Compound  Space group  Case  lab value  Theory  Remark  Result
barium magnesium fluoride  Cmc21  -  volume = 14.47 Å³/atom (150 K, diffraction)  r²SCAN+D3  -  V/N 14 A^3/atom
pyrite-type osmium disulfide  -  -  formation enthalpy = -35 kcal/mol (298 K)  vdW-DF2  -  ΔH_f -0.3 eV/atom
TlInP2Se6  P-1  based on the r²SCAN-rVV10 crystal structure  -  an optimally tuned hybrid with spin-orbit coupling  -  theoretical band gap 2.4 eV
antifluorite K2O  Fm-3m  -  volume = 22.22 Å³/atom (diffraction)  rev-vdW-DF2  -  V/N 22 A^3/atom
intermetallic Zr2Ga  I4/mcm  -  formation enthalpy = -160.2 kJ/mol (powder, high-temperature direct synthesis calorimetry)  BEEF-vdW  -  ΔH_f -0.5 eV/atom
CsCl-type cesium iodide  Pm-3m  -  highest zone-centre phonon = 63.7 cm⁻¹ (give or take 1.7)  revPBE  without LO-TO splitting  highest phonon wavenumber at q = 0 (without LO–TO splitting) 33 cm^-1
TiP-type molybdenum monocarbide  -  -  -  revTPSS  -  B_0 348 GPa
Be  P63/mmc  -  shear modulus = 140 GPa (polycrystal, extruded structural-grade beryllium), Young's modulus = 300 GPa (hcp, 293 K), Poisson's ratio = 0.05 (293 K), C11 = 292.3 GPa (hcp, single crystal, 298 K), C12 = 26.7 GPa (single crystal, 298 K, adiabatic), C13 = 14 GPa (hcp, single crystal, 298 K)  SCAN  -  isotropic modulus of rigidity 165 GPa; orientation-averaged Young's modulus 344 GPa; polycrystalline Poisson's ratio ν 0.0420; elastic stiffness constant C11 322 GPa; elastic stiffness constant C12 26.1 GPa; elastic stiffness constant C13 11.9 GPa
tetragonal scheelite bismuth vanadate  -  -  -  RPBE  -  high-frequency dielectric constant 6.81
AuCu3-type LaPd3  -  -  -  DFT (r2SCAN)  -  ΔH_f -0.8 eV/atom
NiO  Fm-3m  -  NiO (R-3m): band gap = 4.0 eV (powder, O K-edge x-ray emission and absorption)  r²SCAN+U  -  theoretical direct gap E_g^dir 3.86 eV
Ag2GeS3  Cmc21  -  formation enthalpy = -198 kJ/mol, or -0.342 eV/atom (298 K, EMF)  rev-vdW-DF2  -  ΔH_f -0.2 eV/atom
antifluorite lithium telluride  -  -  volume = 22.93 Å³/atom (diffraction)  vdW-DF2  -  V/N 24 A^3/atom
cesium osmium oxide CsOs2O6  Fd-3m  -  -  vdW-DF-cx  -  Os spin moment 0.00 Bohr magnetons
lanthanum gold germanide LaAu2Ge2  I4/mmm  -  -  optB88-vdW  -  V/N 21 A^3/atom
wurtzite zinc sulfide  P63mc  r²SCAN-relaxed geometry  band gap = 3.91 eV (2H, 2 K, gap at Gamma)  G0W0 from r²SCAN  -  theoretical band gap 3.8 eV
YLF (YLF)  -  -  a = 5.167, c = 10.733 Å (scheelite)  DFT-PBEsol  -  a 5.163 angstrom; length of lattice vector c 10.673 angstrom
cesium silver indium chloride double perovskite  -  -  volume = 28.68 Å³/atom (213 K, diffraction)  r²SCANh  -  V/N 29 A^3/atom
half-Heusler YNiSb  -  -  volume = 20.96 Å³/atom (diffraction)  hybrid DFT (HSE06)  -  V/N 21 A^3/atom
TlAgSe2  P-31m  -  TlAgSe2 (phase not stated): band gap = 0.72 eV  vdW-DF2  -  theoretical band gap 0.0 eV
siderite (FeCO3)  R-3c  -  C33 = 125 GPa (by Brillouin spectroscopy), C44 = 41 GPa (by Brillouin spectroscopy), C66 = 59 GPa (give or take 3, by Brillouin spectroscopy)  PBE0  -  elastic stiffness constant C33 141 GPa; elastic stiffness constant C44 36.4 GPa; elastic stiffness constant C66 50.3 GPa
empressite (AgTe)  -  r²SCAN-relaxed geometry  band gap = 0.73 eV (orthorhombic)  DD-r²SCANH  without spin–orbit coupling, which may invert its bands  theoretical band gap 0.8 eV
wurtzite zinc oxide  P63mc  -  volume = 11.90 Å³/atom (293 K, diffraction)  B3LYP  -  V/N 12 A^3/atom
fluorite-type strontium fluoride  -  -  a = 5.8 Å (300 K)  optB88-vdW  -  a 5.815 angstrom
hcp magnesium  -  -  volume = 23.79 Å³/atom (diffraction)  MS2  -  V/N 22 A^3/atom
neodymium telluride Nd3Te4  I-43d  -  -  BEEF-vdW  4f moments left out  magnetic moment per atom 0.0 μB/atom
ilmenite-type magnesium titanate  -  r²SCAN-relaxed geometry  -  RPA  -  E_coh 5.86 eV/atom
BaSn5  P6/mmm  -  Debye temperature = 182.5 K (hexagonal, AlB2-derived variant, single crystal, calorimetric, relaxation heat capacity)  optB86b-vdW  -  longitudinal elastic wave velocity 3.04 km/s; transverse sound velocity 1.59 km/s; Debye temperature (Θ_D) 168 K
cubic iron germanide  -  -  saturation moment per atom = 0.5 μB (cubic B20)  MS2  in its own antiferromagnetic order  magnetic moment per atom 0.0 μB/atom
barium manganese fluoride  Cmc21  -  -  r²SCANh  in its own antiferromagnetic order  magnetic moment per atom 0.0 μB/atom
hcp hafnium  -  -  bulk modulus = 109 GPa (hcp, polycrystal, 298 K)  LAK  -  B_0 112 GPa
europium hexaboride  Pm-3m  -  C44 = 60 GPa (single crystal, 200 K, ultrasonic)  BEEF-vdW  -  elastic stiffness constant C33 428 GPa; elastic stiffness constant C44 66.3 GPa; elastic stiffness constant C66 66.3 GPa